First-principles data

Formula, Space group, Case, Functional, Remark, Result, lab value
2H-tantalum diselenide, "P6_3/mmc, No. 194", +1.12% shear strain between [1-100] and [0001], r2SCAN+D3(BJ), -, N(E) within ~0.2 eV of E_F 0.782 states/eV per atom; strain-induced change in total energy 0.080 meV/atom; shear stress τ 0.102 GPa, -
Cd6Te3S2Se, "Cm, No. 8", -, r2SCAN50, -, calculated band-gap energy 3.67 eV, -
CsIO3, Pmn21, -, r2SCAN meta-GGA, -, atomic volume 20.5 Å³ per atom, "CsIO3 (R3m): volume = 20.37 Å³/atom (296 K, diffraction)"
In4PAsSb2, Pmm2, +1% biaxial strain in the (001) plane, optPBE-vdW, -, frequency of the lowest Γ-point optical mode (negative values denote imaginary frequencies) 35.46 cm^-1, -
PdNiAgSn, "I-4m2, No. 119", on the lattice of PdNiCuSn, HSE06 hybrid DFT, -, net spin moment 0.03 Bohr magnetons per atom, -
YHfZr2, "P4/mmm, No. 123", -, HSE06 hybrid DFT, -, frequency of the lowest Γ-point optical mode (negative values denote imaginary frequencies) -70.26 cm^-1, -
CdO, Fm-3m, +2.4% biaxial strain in the (001) plane, DFT (PBEsol), without LO-TO splitting, highest Γ-point phonon frequency 324 cm^-1, "unstrained CdO (rocksalt, Fm-3m): highest zone-centre phonon = 262 cm⁻¹ (infrared measurements)"
Mo4AlSiN2, P-6m2, -, rev-vdW-DF2, -, calculated band-gap energy 0.00 eV, -
LuSBr, "Pmmn, No. 59", on the lattice of TbSBr, rVV10, -, frequency of the lowest Γ-point optical mode (negative values denote imaginary frequencies) 51.13 cm^-1, -
beryllia, "P4_2/mnm, No. 136", +1.5% uniaxial strain along [100], DFT (PBEsol), without LO-TO splitting, highest Γ-point phonon frequency 965 cm^-1, "unstrained BeO (bromellite, P63mc): highest zone-centre phonon = 1097 cm⁻¹ (Raman)"
Ca2PdAgP2, "P-6m2, No. 187", on the lattice of Ca2PdCuP2, DFT (PBEsol), doubtful, "ρ_c (phonon-limited, 300 K) 4003 μΩ·cm", -
Fe3CoPd2, P4/mmm, -, MACE-MPA-0 (machine-learned potential), -, modulus of rigidity (Hill average) 64.98 GPa; polycrystalline Young's modulus (Hill) 172.1 GPa; elastic tensor component C11 255.7 GPa; elastic tensor component C12 76.73 GPa; elastic tensor component C13 150.7 GPa; elastic tensor component C33 208.8 GPa, -
CsNbO3, R3m, -, DFT (PBEsol), -, average electronic part of the relative permittivity 4.953; mean long-wavelength refractive index 2.226; optical anisotropy Δn (n_e − n_o) -0.190, -
La6N2O2Se3S, Cm, -, r2SCAN+D3(BJ)-ATM, doubtful: it includes the strain energy of another functional's geometry, La3NOS2–La3NOSe2 mixing energy (C2/m endmembers as reference) 8.825 meV/atom, -
TaPd5, "P2/m, No. 10", -, r2SCAN+SOC, -, N(E) within ~0.4 eV of E_F 0.482 states/eV per atom, -
VFeSb, "P6_3/mmc, No. 194", -, WC, -, N(E) within ~0.2 eV of E_F 1.331 states/eV per atom, -
Mg2YSbO6, "R-3, No. 148", -, DFT (PBEsol), -, enthalpy of formation -2.56 eV per atom, -
BaSrLa2Pt8, Immm, -, r2SCAN meta-GGA, -, N(E) within ~0.4 eV of E_F 0.623 states/eV per atom, -
Sr2CaMgO4, "I-4m2, No. 119", -, r2SCAN meta-GGA, -, ρ_calc 4.333 g/cm3; ⟨d_NN⟩ 2.270 Å; unit cell dimension a 4.933 Å; c-axis length 9.562 Å; average bond length from Ca to its 6 closest atoms 2.422 Å; average bond length from Mg to its 6 closest atoms 2.347 Å, -
BaZrN2O8, "P-3m1, No. 164", -, PBEsol0, -, frequency of the lowest Γ-point optical mode (negative values denote imaginary frequencies) -141.4 cm^-1, -
Al7P4Sb3, "R3m, No. 160", -, PET-OMAD-S (machine-learned potential), -, K_0 66 GPa, -
MnAl4, "Im-3m, No. 229", on the lattice of MnGa4, HSE06 hybrid DFT, -, calculated band-gap energy 0.00 eV, -
ScHf3Zr2, P-62m, -, r2SCAN-L, -, N(E) within ~0.2 eV of E_F 0.689 states/eV per atom, -
Mg2GaSi, "Amm2, No. 38", -, r2SCAN meta-GGA, -, λ 0.215; mean free path of electrons at 300 K 24.74 nm, -
ScRhCuMg, "F-43m, No. 216", -, PET-OMAD-S (machine-learned potential), -, frequency of the lowest Γ-point optical mode (negative values denote imaginary frequencies) 117.0 cm^-1, -
Ti5Ru, "Cmmm, No. 65", +2% uniaxial strain along [100], r2SCAN meta-GGA, -, unit cell dimension a 4.614 Å; lattice constant b 13.87 Å; c-axis length 3.076 Å; ρ_calc 5.741 g/cm3; ⟨d_NN⟩ 2.667 Å; shortest Ru–X distance (X in the first shell) 2.535 Å, -
Hf3TiPd2, P4mm, -1.6% biaxial strain in the (001) plane, DFT (PBEsol), -, frequency of the lowest Γ-point optical mode (negative values denote imaginary frequencies) 66.41 cm^-1, -
CdAlSbSe, "R3m, No. 160", -2.4% biaxial strain in the (0001) plane, PET-OMat-S (machine-learned potential), -, strain-induced change in total energy 10.07 meV/atom; mean in-plane normal stress in the tension-positive convention -2.296 GPa, -
GaAl6BN8, "F-43m, No. 216", at 1.5 GPa, PBE0, -, calculated band-gap energy 5.21 eV, -
RbLi2YCl6, "R-3, No. 148", -, HSE06 hybrid DFT, -, frequency of the lowest Γ-point optical mode (negative values denote imaginary frequencies) 46.01 cm^-1, -
Hg2Zn3S5, R3m, -, PBE0, without LO-TO splitting, highest Γ-point phonon frequency 337 cm^-1, -
BaIn2PbO6, "R-3, No. 148", -, DFT (PBEsol), -, frequency of the lowest Γ-point optical mode (negative values denote imaginary frequencies) 69.75 cm^-1; average electronic part of the relative permittivity 4.059; mean long-wavelength refractive index 2.015, -